Computed values

## orthorhombic Cd2ZnS3 (space group Cmc21)
r2SCAN results
static dielectric constant: 9

## tetragonal ordered In2CS0.5Se0.5 (space group I-4)
PBEsol results
m_e*: 0.05 mₑ

## tetragonal In4AgCu (space group P4/mmm)
WC results
DOS within ~0.2 eV of E_F: 0.358 states/eV per atom

## tetragonal Ag2HgSiTe4 (space group I-42m)
PBEsol results
computed E_gap: 0.0 eV

## tetragonal InBa2O3F (space group P4/nmm), (001) biaxial strain, ε = -1%
PBEsol results
computed E_gap: 2.3 eV
measured: unstrained InBa2O3F (P4/nmm): band gap = 4.28 eV (powder, diffuse reflectance)

## NaHBrI (space group Pm)
PBEsol results
m_e*: 0.31 mₑ

## beta-AuTi3
MACE-MPA-0 (machine-learned potential) results
E_f: -0.4 eV/atom

## NaBrCl2 (space group P63/mmc)
PET-MAD-S 1.6 (machine-learned potential) results
E_f: -1.1 eV/atom

## cubic Cu2C (space group Fm-3m)
PBEsol results
average volume per atom: 10 Å^3/atom

## rhombohedral barium metatitanate, (0001) biaxial strain, ε = +1.6%
r2SCAN+rVV10 results
average volume per atom: 13 Å^3/atom
measured: unstrained BaTiO3 (R3m): volume = 12.83 Å³/atom (diffraction)

## monoclinic KNO2 (potassium nitrite) (space group C2)
GAM results
remark: doubtful
hole eff. mass (directional harmonic avg.): 6.009 mₑ

## MgHfN2 (space group R-3m)
PBEsol results
E_f: -1.6 eV/atom